{"compound": "Ni-Au compound Ni7Au", "space_group": "Fm-3m, #225", "system": "cell parameters taken from CuNi7", "method": "AM05", "N(E) within ~0.2 eV of EF [states/eV per atom]": 1.601, "spin polarization ratio near the Fermi energy [%]": -79.67, "largest local spin magnetic moment μ_spin [μB]": 0.657}
{"compound": "In3AlO6", "space_group": "Cm", "system": "at 4 GPa", "method": "PBE0@PBE", "calculated band gap [eV]": 3.83}
{"compound": "TiTaSi2", "space_group": "Immm", "method": "MS2", "N(E) within ~0.2 eV of EF [states/eV per atom]": 0.438, "average band velocity magnitude at EF [10⁵ m/s]": 5.665}
{"compound": "wurtzite InSb", "observed": "InSb (zincblende, F-43m): bulk modulus 47.4 GPa", "method": "LDA", "bulk modulus B0 [GPa]": 47}
{"compound": "smithsonite (ZnCO3)", "space_group": "R-3c", "system": "+1.5% biaxial strain in the (10-10) plane", "observed": "unstrained ZnCO3 (R-3c): volume 9.39 Å³/atom (diffraction)", "method": "PBE", "atomic volume [Å³/atom]": 9.9}
{"compound": "PI3", "space_group": "R-3", "system": "-1.5% uniaxial strain along [1-100], other dimensions held", "method": "HSE06", "calculated band gap [eV]": 2.64}
{"compound": "Pb2SSe", "space_group": "R-3m", "method": "r2SCAN", "remark": "doubtful: it includes the strain energy of another functional's geometry", "ΔHf [eV atom⁻¹]": -0.69}
{"compound": "ordered Ge0.1875Si0.8125", "space_group": "Pm, #6", "system": "-1.5% equibiaxial strain in (001)", "method": "Tersoff (force field)", "strain energy Es [meV per atom]": 6.114, "average in-plane stress (tensile positive) [GPa]": -3.250}
{"compound": "GdTl9Te6 (gadolinium thallium telluride)", "space_group": "I4/m, #87", "method": "PBE+U", "largest local spin magnetic moment μ_spin [μB]": 6.890}
{"compound": "ordered BaHf0.5Zr0.5O3", "space_group": "P4/mmm, #123", "system": "-2.4% equibiaxial strain in (110)", "method": "PBEsol", "remark": "without LO-TO splitting", "highest optical phonon frequency at Γ [cm⁻¹]": 823}
{"compound": "baddeleyite O2Ti", "observed": "O2Ti (phase not stated): band gap 3.2 eV (bulk)", "method": "PBE", "calculated band gap [eV]": 2.28}
{"compound": "Zr2AlN (zirconium aluminum nitride)", "space_group": "P6_3/mmc, #194", "method": "WC", "N(E) within ~0.2 eV of EF [states/eV per atom]": 0.388}
{"compound": "ordered PbZr0.5Hf0.5O3", "space_group": "R3m, #160", "system": "[0001] axis strained uniaxially by +1.6%", "method": "WC", "electron band mass [m₀]": 0.36}
{"compound": "InCu7O4 (indium copper oxide)", "space_group": "P2/m, #10", "method": "PBE+U", "calculated min. direct gap [eV]": 0.984}
{"compound": "O2PbRuS", "space_group": "P4/mmm, #123", "method": "MACE-MPA-0 (machine-learned potential)", "ΔHf [eV atom⁻¹]": -0.59}
{"compound": "C3SiTa2V2", "space_group": "R3m, #160", "method": "PBE", "atomic volume [Å³/atom]": 11.5}
{"compound": "nitratine (NNaO3)", "observed": "a = 5.07, c = 16.829 Å (soda niter (calcite type), 298 K, X-ray diffraction), density 2.27 g/cm³ (soda nitre, specific gravity)", "method": "PBE", "cell parameter a [angstrom]": 5.163, "c-axis lattice parameter [angstrom]": 17.04, "density [g/cc]": 2.153, "nearest-neighbor distance averaged over all atoms [angstrom]": 1.503, "shortest N–neighbor distance in the first coordination shell [angstrom]": 1.268, "longest N bond length in the first coordination shell [angstrom]": 1.268}
{"compound": "CN2NbZr2", "space_group": "P-3m1, #164", "method": "PBE", "N(E) within ~0.2 eV of EF [states/eV per atom]": 0.330, "intraband plasma frequency ωp (isotropic average) [eV]": 5.810, "ab-plane unscreened plasma frequency [eV]": 5.812, "ħω_p,c [eV]": 5.806, "directionally averaged resistivity–mean free path product [10⁻¹⁶ Ω m²]": 10.51, "resistivity–mean free path product in the basal plane [10⁻¹⁶ Ω m²]": 9.964}
{"compound": "AsGaInN", "space_group": "R3m, #160", "system": "+1% equibiaxial strain in (11-20)", "method": "PBEsol", "εzz (z normal to the (11-20) plane) [%]": -1.212}
{"compound": "W6PdZn", "space_group": "P4/mmm", "system": "-0.8% uniaxial strain along [110]", "method": "PBE", "N(E) within ~0.2 eV of EF [states/eV per atom]": 0.611, "strain energy Es [meV per atom]": 0.606, "axial stress under uniaxial loading (tensile positive) [GPa]": -1.416}
{"compound": "AgAlSSe", "space_group": "Cc, #9", "method": "PBEsol", "direction-averaged hole mass mh (harmonic mean) [m₀]": 0.440}
{"compound": "Mn-In-Al compound MnInAl", "space_group": "Fmmm, #69", "system": "-1.6% equibiaxial strain in (010)", "method": "PET-OMat-S (machine-learned potential)", "atomic volume [Å³/atom]": 17.9}
{"compound": "Ge2SeSnTe2", "space_group": "Imm2, #44", "method": "MACE-MPA-0 (machine-learned potential)", "atomic volume [Å³/atom]": 28.5}
{"compound": "Na2Cr2MnO7 (sodium chromium manganese oxide)", "space_group": "P-42_1m, #113", "method": "PBE+U", "calculated gap between occupied and unoccupied bands at the sampled k-points (may overestimate the band gap, reported as 0 below 0.1 eV) [eV]": 0.44}